DFT results

r2SCANh predicts that Al₂BaSb₂O₇ (R32) has an enthalpy of formation of -2.6 eV atom⁻¹. r2SCAN+rVV10 gives CsCl₂ (I4/mmm) an enthalpy of formation of -1.6 eV atom⁻¹. r2SCAN meta-GGA predicts that LaGdNiAu (Amm2) has an enthalpy of formation of -0.6 eV atom⁻¹. DFT (PBE) gives orthorhombic TaCeO₄ an enthalpy of formation of -3.1 eV atom⁻¹. DFT (PBE) predicts that CoCl₂ (R3̄m) has an enthalpy of formation of -0.6 eV atom⁻¹. Experiment gives CoCl2 (R-3m) a formation enthalpy of -326 kJ/mol (298 K). r2SCAN meta-GGA gives Mn₂Hf (P6₃/mmc) (spin-unpolarized) an enthalpy of formation of 0.1 eV atom⁻¹. Experimentally, Mn2Hf (P63/mmc) has a formation enthalpy of -61 kJ/mol (give or take 0.021, by direct synthesis calorimetry). r2SCAN+rVV10 gives W₂AuS₄Br (Pmc2₁) an enthalpy of formation of -0.7 eV atom⁻¹. r2SCAN meta-GGA predicts that GaFeAs₂ (I4̄2d) has an enthalpy of formation of -0.1 eV atom⁻¹. r2SCAN meta-GGA gives Sr2BC2N2(CN) (P21/m) an enthalpy of formation of -0.4 eV atom⁻¹. r2SCAN meta-GGA predicts that LiMnSb (F-43m) has an enthalpy of formation of -0.5 eV atom⁻¹. r2SCAN meta-GGA predicts that Ru₃CeSi₂ (Cccm) has an enthalpy of formation of -0.7 eV atom⁻¹. r2SCAN meta-GGA predicts that WYC₂ (P6₃/mmc) has an enthalpy of formation of -0.2 eV atom⁻¹.